Computed values

Crystal & Space group & Case & experiment & Functional & Average volume per atom [Å^3/atom] \\
\hline
rhombohedral SrMg$_{2}$Nb$_{2}$O$_{8}$ & R3m & - & - & GGA-PBEsol & 13.7 \\
triclinic C$_{3}$S$_{8}$ & P-1 & at 4.5 GPa & C3S8 (P-1) at ambient pressure: volume = 20.98 Å³/atom (diffraction) & PET-OMat-S+D3(BJ) (machine-learned potential) & 16.3 \\